Simulation summary

r²SCAN gives Fe$_{3}$GeN (P-4m2) a density of 7.35 g/cm3, an energy relative to the most stable decomposition products of 112 meV per atom, an energy of cohesion of 4.52 eV atom⁻¹ and a Fermi-level density of states of 0.46 per eV per atom.
r²SCAN predicts that U$_{2}$Si (P-3m1) (remark: the magnetic order is undecided) has a magnetization M of 0.00 μ_B/atom.
r²SCAN predicts that Cu$_{3}$Mn$_{4}$IrO$_{12}$ (P1) (remark: the magnetic order is undecided) has a magnetization M of 0.20 μ_B/atom.
r²SCAN gives CsUO$_{3}$Cl (P2$_{1}$/m) a volume of 23.1 A^3/atom. When it is measured, the volume is 22.59 Å³/atom (296 K, diffraction).
r2SCAN+D4 predicts that C5H3N2Cl5 (P1) has a calculated energy gap of 2.71 eV.
r²SCAN gives HfZrFe$_{2}$H$_{6}$ (Amm2) a heat of formation of -0.34 eV atom⁻¹.
r2SCAN+D4 predicts that LiAsO$_{3}$ (C2/c) has a magnetization M of 0.00 μ_B/atom.
GGA-PBEsol predicts that NaZr$_{2}$S$_{4}$ (R-3m) has a magnetization M of 0.00 μ_B/atom.
optB86b-vdW gives TlBiSe$_{2}$ (R-3m) a density of 7.97 g/cm3 and an energy relative to the most stable decomposition products of -59 meV per atom.
r2SCAN+U predicts that ZnNi$_{2}$O$_{4}$ (I4$_{1}$/a) has a magnetization M of 0.29 μ_B/atom.
r²SCAN predicts that Mn$_{2}$SiP$_{3}$ (Imm2) has a heat of formation of -0.34 eV atom⁻¹.
HSE gives InRe$_{3}$Te$_{4}$Br$_{2}$ (C2/m) a calculated energy gap of 1.40 eV.
r²SCAN predicts that TaRe (Pm-3m) (treated as non-magnetic) has a volume of 16.2 A^3/atom.
r²SCAN predicts that Ni$_{2}$NbGe (Fm-3m) has a density of 8.97 g/cm3, an energy of cohesion of 5.13 eV atom⁻¹ and a Fermi-level density of states of 0.46 per eV per atom.
r²SCAN gives LiMgPdSn-type VMnCoAl a volume of 11.5 A^3/atom.
HSE gives TaRuP (Pnma) a calculated energy gap of 0.00 eV.
r²SCAN predicts that Sr$_{3}$SiO$_{5}$ (P4/ncc) (treated as non-magnetic) has a heat of formation of -3.22 eV atom⁻¹.
r²SCAN predicts that Mg3Fe2H14 (Pm) has a volume of 7.2 A^3/atom.
G0W0@r2SCAN (with r2SCAN's spin-orbit coupling added) predicts that LiZn2AlS4 (Pmn21) has a calculated smallest direct gap from G0W0 with spin-orbit coupling of 4.75 eV and a calculated offset of the smallest direct gap above the band gap in G0W0 with SOC of 0.00 eV.
r2SCAN+rVV10 predicts that Tl$_{2}$CaSnTe$_{4}$ (I-42m) has a heat of formation of -0.67 eV atom⁻¹.
HSE predicts that epsilon-Ag$_{2}$V$_{4}$O$_{11}$ (C2/m) has a calculated energy gap of 2.35 eV. In experiments on Ag2V4O11 (C2/m), the band gap is 2.1 eV (nanostructure, UV-vis absorption).
r²SCAN gives CaCdZnN$_{2}$ (P3m1) a density of 5.82 g/cm3 and an energy of cohesion of 3.18 eV atom⁻¹.
r²SCAN gives α-ZrPt(110) a vacuum work function of 4.34 eV.
r²SCAN predicts that Li$_{2}$Ca$_{2}$Mg$_{15}$ (R-3m) has a heat of formation of -0.02 eV atom⁻¹.
r²SCAN predicts that K$_{2}$CrO$_{3}$ (Cmc2$_{1}$) has a calculated energy gap of 1.07 eV.
GGA-PBE predicts that LaH$_{2}$ (Pnma) has a density of 5.63 g/cm3, an energy relative to the most stable decomposition products of 137 meV per atom, an energy of cohesion of 3.41 eV atom⁻¹ and a Fermi-level density of states of 0.57 per eV per atom. Experiment gives LaH2 (fcc, Fm-3m) a density of 5.14 g/cm³.
GGA-PBE predicts that Zr$_{3}$Ru (Pm-3n) has a density of 7.81 g/cm3, an energy relative to the most stable decomposition products of 177 meV per atom, an energy of cohesion of 6.49 eV atom⁻¹ and a Fermi-level density of states of 1.53 per eV per atom.
r²SCAN gives Al$_{2}$B$_{2}$P$_{2}$O$_{11}$ (C2) a magnetization M of 0.00 μ_B/atom.
r2SCAN+rVV10 predicts that Bi$_{2}$SnTe$_{4}$ (R-3m) has an incompressibility of 32 GPa. Experiment gives it a bulk modulus of 35 GPa (synchrotron powder XRD in a diamond anvil cell).
r2SCANh gives Lu$_{3}$Hf$_{4}$Nb$_{3}$O$_{20}$ (C2/c) a heat of formation of -3.58 eV atom⁻¹.
DFT-LDA gives Lu$_{3}$FeOs$_{5}$ (R-3m) a density of 17.44 g/cm3 and a Fermi-level density of states of 0.86 per eV per atom.
r²SCAN gives FeCrS$_{3}$ (C2/m) a heat of formation of -0.73 eV atom⁻¹.